Simulation summary

* Se2Ta in P63/mmc, sheet, 3 layers: PBE+D3(BJ) work function φ 5.40 eV [experiment: Se2Ta (P63/mmc): work function 5.5 eV (film, 4 layers, in-situ ultraviolet photoemission)]
* GePb in F-43m, (110)-oriented surface, 13.7 Å film: AM05 work function φ 4.14 eV
* BFeNi, (010) film, about 8 Å thick ({100} on the underlying tetragonal axes): GGA-PBE work function φ 3.95 eV
* NiPtSi2 in Pmc21, (010)-oriented surface, 11.7 Å film: GGA-PBE work function φ 4.70 eV
* NbSSe3W in Cm, sheet, 1 layer: LDA work function φ 5.74 eV
* Bi4Sb2Te9, Pb_Sb defect in a sheet, 1 in 4: GGA-PBEsol work function φ 5.20 eV
* NZr2 in P42/mnm, (001)-oriented surface, 6.6 Å film: GGA-PBEsol work function φ 3.12 eV
* Co2GeSi in P21, (001)-oriented surface, 13.5 Å film: GGA-PBEsol work function φ 4.57 eV